[PBEsol] trigonal C3SiTaTi [P3m1, no. 156] (remark: without LO-TO splitting): ω_max(Γ) = 754 cm⁻¹
[HSE03] orthorhombic HfPtZn [Cmcm, no. 63] (remark: without LO-TO splitting): ω_max(Γ) = 221 cm⁻¹
[r²SCAN] orthorhombic Al2O8PSb [Cmmm, no. 65] (remark: without LO-TO splitting): ω_max(Γ) = 898 cm⁻¹
[PBEsol] rhombohedral AsBeCs2PRb2 [R3m, no. 160], under biaxial strain of +1.5% in the (0001) plane (remark: without LO-TO splitting): ω_max(Γ) = 810 cm⁻¹
[PBEsol] orthorhombic MnPt2 [Immm, no. 71], in the VPt2 lattice (remark: without LO-TO splitting): ω_max(Γ) = 221 cm⁻¹
[HISS] monoclinic AgAuPd2 [P2/m, no. 10] (remark: without LO-TO splitting): ω_max(Γ) = 199 cm⁻¹
[PBEsol] tetragonal CuIn3N2S2 [P-4m2, no. 115] (remark: without LO-TO splitting): ω_max(Γ) = 501 cm⁻¹
[PBEsol] cubic HgRu2V [Fm-3m, no. 225], pressure: 10 GPa (remark: without LO-TO splitting): ω_max(Γ) = 223 cm⁻¹
[PBEsol] pyroxene-type BiGaO3, biaxially strained by +1.5% in the (010) plane, cell otherwise fixed (remark: without LO-TO splitting): ω_max(Γ) = 690 cm⁻¹
[PBEsol] monoclinic CGa3GeN3 [Pm, no. 6], pressure: 3 GPa (remark: without LO-TO splitting): ω_max(Γ) = 750 cm⁻¹
[PBEsol] orthorhombic ZnSiN2 [Pna21] (remark: without LO-TO splitting): ω_max(Γ) = 921 cm⁻¹
[PBEsol] rhombohedral AlPSi [R3m, no. 160] (remark: without LO-TO splitting): ω_max(Γ) = 491 cm⁻¹
[r²SCAN] rhombohedral Cu3KLi2P2 [R-3m, no. 166] (remark: without LO-TO splitting): ω_max(Γ) = 399 cm⁻¹
[PBEsol] hexagonal AsC2Hf4Sb [P-6m2, no. 187] (remark: without LO-TO splitting): ω_max(Γ) = 567 cm⁻¹
[r²SCAN] Au2AgSn3In2 [P-4m2] (remark: without LO-TO splitting): ω_max(Γ) = 117 cm⁻¹
[HSE06] tetragonal NbPt2V [P4/mmm, no. 123] (remark: without LO-TO splitting): ω_max(Γ) = 245 cm⁻¹
[r²SCAN] MgHfN2 [R-3m], at 7.5 GPa (remark: without LO-TO splitting): ω_max(Γ) = 691 cm⁻¹
[PBEsol] rhombohedral AsLa2Te [R-3m, no. 166], biaxially strained by +1% in the (11-20) plane, cell otherwise fixed (remark: without LO-TO splitting): ω_max(Γ) = 170 cm⁻¹
[LDA] monoclinic Cd4SSe2Te [Pm, no. 6] (remark: without LO-TO splitting): ω_max(Γ) = 267 cm⁻¹
[MACE-MPA-0 (machine-learned potential)] TiVN [P3m1] (remark: without LO-TO splitting): ω_max(Γ) = 433 cm⁻¹
[r²SCAN] Ti6InPb [Pm-3] (remark: without LO-TO splitting): ω_max(Γ) = 325 cm⁻¹
[PBEsol] orthorhombic AsCs2Li4Sb [Pmm2, no. 25] (remark: without LO-TO splitting): ω_max(Γ) = 432 cm⁻¹
[r²SCAN+D3(BJ)] WRe2S2Se4 [Cm] (remark: without LO-TO splitting): ω_max(Γ) = 420 cm⁻¹
[PET-OMat-S (machine-learned potential)] cubic Cu3S4Sb [P-43m, no. 215], ε_[111] = -2.4%, uniaxial (remark: without LO-TO splitting): ω_max(Γ) = 295 cm⁻¹; vs measured: Cu3S4Sb (I-42m): highest zone-centre phonon = 340 cm⁻¹ (nanostructure, micro-Raman)